Simulation summary

orthorhombic Sc2InN3 (Immm), +2.4% biaxial strain in the (001) plane by HSE06 -> theoretical direct band gap 3.019 eV
double perovskite Ba2YBiO6 (Fm-3m) by GW (G₀W₀@PBEsol) -> theoretical direct band gap 3.907 eV
tetragonal Hf2ZrTiO8 (I-42m) by PBE -> theoretical direct band gap 3.452 eV
In3GaTe2Se2 (P3m1), -1.6% biaxial strain in the (0001) plane by HSE06@PBE (remark: doubtful: the step to a band edge, which was taken from another method's bands, may not hold here) -> theoretical direct band gap 0.298 eV
monoclinic WSSe (Cm), -1.5% uniaxial strain along [010] by HSE06@PBE -> theoretical direct band gap 1.852 eV; vs experiment: WSSe (alloy, P63/mmc): optical gap = 1.77 eV (1 layer, micro-photoluminescence peak)
AlGaO3 (R-3), -1.5% biaxial strain in the (0001) plane by HSE06@PBE -> theoretical direct band gap 6.247 eV; vs experiment: AlGaO3 (alloy, R-3c): band gap = 6.45 eV (film, XPS energy-loss onset)
ordered WS1.5Se0.5, 2D slab by HSE06@PBE -> theoretical direct band gap 2.447 eV
hexagonal AlBNP (P-6m2) by LDA -> theoretical direct band gap 0.926 eV
orthorhombic InTaO4 (Cmmm), -2% biaxial strain in the (100) plane by PBE0@PBE -> theoretical direct band gap 5.002 eV
A-La2O3 by HSE06 -> theoretical direct band gap 5.533 eV; vs experiment: La2O3 (C-form, Ia-3): optical gap = 5.6 eV (film, onset of strong absorption, UV absorption edge)
monoclinic CdHg4ZnS6 (Cm) by HSE03 -> theoretical direct band gap 0.896 eV
SbSeBr (Pnma) by PBEsol+D3(BJ) -> theoretical direct band gap 1.371 eV
orthorhombic SbTaO4 (Cmmm) by GW (G₀W₀@PBE) -> theoretical direct band gap 1.526 eV; vs experiment: SbTaO4 (Pna21): band gap = 3.7 eV (powder, diffuse reflectance)
Bi2InSb3Se9, sheet by HSE06@PBE -> theoretical direct band gap 1.322 eV
orthorhombic PbS (Cmcm) by LDA (VWN) -> theoretical direct band gap 0.958 eV; vs experiment: PbS (rocksalt, Fm-3m): smallest direct gap = 0.41 eV (300 K, direct)
cubic BaZrO3, at 3 GPa by GW (G₀W₀@PBE) -> theoretical direct band gap 4.806 eV; vs experiment: BaZrO3 (cubic perovskite, Pm-3m) at ambient pressure: smallest direct gap = 4.86 eV (UV-visible transmittance)